Computed values

Crystal & Symmetry & System & experiment & Functional & Remark & Result \\
\hline
hexagonal VNbS$_{4}$ & P-6m2 & - & - & HSE06 & - & highest spin moment of any atom 1.122 Bohr magnetons \\
orthorhombic ZrMnAl & Amm2 & - & - & PBE & - & highest spin moment of any atom 2.500 Bohr magnetons \\
tetragonal Fe$_{2}$IrPd & P4/mmm & (001) biaxial strain, ε$_{∥}$ = +1.6%, ε$_{⊥}$ = 0 & - & revPBE & - & highest spin moment of any atom 3.011 Bohr magnetons \\
monoclinic Ag$_{2}$CoP$_{2}$O$_{7}$ & C2/c & - & - & PBE+U & - & highest spin moment of any atom 2.730 Bohr magnetons \\
YNiBi & F-43m & on the lattice of YPtBi & - & HSE06 & - & highest spin moment of any atom 0.000 Bohr magnetons \\
Ag2GaVTe4 & I-4 & +3% uniaxial strain along [001], other dimensions held & - & LDA & - & highest spin moment of any atom 1.808 Bohr magnetons; E$_{strain}$ 5.260 meV/atom; uniaxial stress (tension positive) 1.970 GPa \\
CoBr2 & P-3m1 & spins ferromagnetic & CoBr2 (P-3m1): ordered moment 2.8 μB (for Co, neutron diffraction) & LDA+U & doubtful: the run may have ended in a false, metastable or unconverged electronic or spin state & highest spin moment of any atom 2.122 Bohr magnetons \\
orthorhombic NaFeHf$_{2}$O$_{6}$ & Amm2 & - & - & PBEsol & not the ground state & highest spin moment of any atom 3.895 Bohr magnetons \\
tetragonal VCr$_{2}$O$_{6}$ & P4$_{2}$/mnm & - & - & PBE & - & highest spin moment of any atom 2.153 Bohr magnetons \\
CsMnAs3O9 & R3 & - & - & r2SCAN & - & highest spin moment of any atom 4.540 Bohr magnetons \\
La4Ni3O10 & I4/mmm & +1.5% uniaxial strain along [001] & - & PBEsol & doubtful & highest spin moment of any atom 0.001 Bohr magnetons \\
rutile manganese difluoride & P4$_{2}$/mnm & (001) biaxial strain, ε$_{∥}$ = +3.6%, ε$_{⊥}$ = 0 & unstrained MnF2 (rutile, P42/mnm): ordered moment 5 μB (for Mn) & HSE03 & not the ground state & highest spin moment of any atom 4.658 Bohr magnetons \\
Ga1 I1 Mn1 Te2 & P2/m, no. 10 & - & - & r2SCAN & - & highest spin moment of any atom 4.389 Bohr magnetons \\
CoMnBO4 & P21/c & - & - & PBE+U & - & highest spin moment of any atom 3.930 Bohr magnetons \\
cubic Cs$_{2}$TlFeF$_{6}$ & Fm-3m & - & - & r2SCAN & - & highest spin moment of any atom 4.270 Bohr magnetons \\
cubic Ta$_{3}$Mn$_{2}$B & P4$_{1}$32 & - & - & PBE & - & highest spin moment of any atom 2.680 Bohr magnetons \\